DFT results

crystal	space group	system	experimental value	theory	volume [Å³/atom]
RuSi3B4C3	P3m1	-	-	r2SCAN	9.7
cubic Ba7Bi8O24	Pm-3m, #221	-	-	r2SCAN	16.6
Sr3SbO	Pm-3m	-	-	r²SCAN+rVV10	26.2
BaSn(BO3)2	R-3	-	-	HSE06	12.9
Rh3Zn2Al	P4/mmm	-	-	r2SCAN	13.2
rhombohedral YSiS3	R-3, #148	-	-	r2SCAN	24.8
monoclinic W2ReO8F	C2/m, #12	-	-	PBEsol	13.7
rhombohedral Lu4Pt3GeO14	R-3m, #166	no spin	-	r²SCAN+U	11.4
tetragonal TeSeO4	P42/m, #84	-	TeSeO4 (P1): volume 15.14 Å³/atom (diffraction)	HSE06+D3	14.9
trigonal AlSiCN	P3m1, #156	-	-	r2SCAN	10.4
Ho2Te3	Fddd	-	-	r²SCAN+rVV10	33.8
tetragonal Na2CaAu2	P42/mnm, #136	-	-	r2SCAN	24.6
cubic Dy3Mg13	Pm-3m, #221	-	-	PBEsol	23.5
rocksalt LuBi	-	-	-	r²SCAN+rVV10	29.3
weberite-type Ba2U2O7	-	-	-	r²SCAN+U	17.4
GeP3	R-3m	-	volume 17.81 Å³/atom (diffraction)	r²SCAN+rVV10	17.8
monoclinic Pr8Ni4O17	C2, #5	-	-	r²SCAN+U	12.8
tetragonal CsSnBi	P-4m2, #115	-	-	r2SCAN	43.9
Cs3Cu5O4	C2/m	-	Cs3Cu5O4 (P21/c): volume 23.04 Å³/atom (diffraction)	PBEsol	24.5
trigonal ScMg7N2	P-3m1, #164	-	-	PBEsol	18.0
rhombohedral Sc7B8O3	R-3m, #166	-	-	r2SCAN	10.3
trigonal In2AlO2	P-3m1, #164	-	-	r2SCAN	15.0
tetragonal SrLa2B15H2	I4/mmm, #139	-	-	PBEsol	10.2
cubic TaCu3Po4	P-43m, #215	-	-	r2SCAN	28.3